First-principles data

Compound & Space group & Theory & Calculated bandgap energy [eV] & experiment \\
\hline
tetragonal LiBO₂ & - & PBEsol & 7.16 & LiBO2 (P21/c): optical gap = 7.56 eV (vacuum-UV transmission cutoff) \\
rhombohedral Zn₂Li₅Cs₂Cl₁₁ & R3, #146 & r2SCAN & 5.29 & - \\
hexagonal Hg₃BiSe₄Cl & P6₃mc, #186 & HSE06 & 1.79 & - \\
orthorhombic WTa₂GeC & Cmcm, #63 & r2SCAN & 0.00 & - \\
orthorhombic Ni₂ScGe & Cmcm, #63 & r2SCAN & 0.00 & - \\
tetragonal HfBaN₂ & P4/nmm, #129 & r2SCAN & 1.65 & band gap = 2.17 eV (polycrystal, optical absorption edge) \\
RbMgAs & P4/nmm & HSE06 & 1.87 & - \\
hexagonal NiGe & P6₃/mmc, #194 & r2SCAN & 0.00 & - \\
tetragonal La₂BaSe₄ & I4̄2d, #122 & r2SCAN+rVV10 & 2.16 & - \\
tetragonal PtPbBr₆ & I4̄, #82 & r2SCAN+rVV10 & 1.33 & - \\
YCuZnAs2 & P3m1 & HSE06 & 0.46 & - \\
orthorhombic RhSbSe₂S & Pnma, #62 & r2SCAN+rVV10 & 0.70 & - \\